We ran HSE06@PBE on the (110) surface plane of cubic CdF2 (5.6 Å thick layer) and found that its calculated E_g (direct) is 5.226 eV. Experiment gives bulk CdF2 (Fm-3m) a smallest direct gap of 8.4 eV.
We ran HSE03 on the (11-20) surface plane of BeZn3S3Se (P3m1) (5.6 Å thick layer) and found that its calculated E_g (direct) is 3.487 eV.
We ran HSE06@PBE on corundum-type In2O3 (R-3c) and found that its calculated E_g (direct) is 2.466 eV. In the lab, In2O3 (Ia-3) shows a band gap of 2.95 eV (ceramic, diffuse reflectance).
We ran r2SCAN meta-GGA on the (001) surface plane of BaAg2SnSe4 (I222) (12.9 Å thick layer) and found that its calculated E_g (direct) is 0.920 eV.
We ran PBE+D3(BJ) on Al4P2AsSb (Cm) and found that its calculated E_g (direct) is 0.927 eV.
When the (11-20) surface plane of Zn4SSe2Te (P3m1) (4.1 Å thick layer) is calculated with DFT (PBEsol), the calculated E_g (direct) is 2.971 eV.
When GeSb2SeTe3 (R3m) is calculated with HSE06 hybrid DFT, the calculated E_g (direct) is 0.575 eV.
We ran DFT (PBEsol) on the (100) surface plane of ScTaO4 (I-4m2) (3.9 Å thick layer) and found that its calculated E_g (direct) is 4.599 eV.
We ran r2SCAN meta-GGA on a 2D form of WSeTe (P63mc) (1L) and found that its calculated E_g (direct) is 1.398 eV.
When the (11-20) surface plane of GeSiCSn (R3m) (3.7 Å thick layer) is calculated with DFT (PBEsol), the calculated E_g (direct) is 0.946 eV.
When the (11-20) surface plane of In2AlAs3 (P3m1) (6.4 Å thick layer) is calculated with DFT (PBE), the calculated E_g (direct) is 0.768 eV.
When the (110) surface plane of Pb3SnSeTe3 (P4/mmm) (16.1 Å thick layer) is calculated with PBE0, the calculated E_g (direct) is 1.184 eV.
When a 2D form of AsI3 (P-31m) (N = 4 layers) is calculated with HSE06+D3(BJ), the calculated E_g (direct) is 2.693 eV.
When the (110) surface plane of GaSb-I (10.8 Å thick layer) is calculated with DFT (PBEsol), the calculated E_g (direct) is 0.744 eV. In experiments on bulk GaSb (F-43m), the band gap is 0.67 eV (298 K).
We ran HSE06 hybrid DFT on Sc2InN3 (P-3m1) and found that its calculated E_g (direct) is 3.350 eV.
When the (100) surface plane of AlGa2P3 (Cmc21) (17.5 Å thick layer) is calculated with DFT (PBE), the calculated E_g (direct) is 1.683 eV.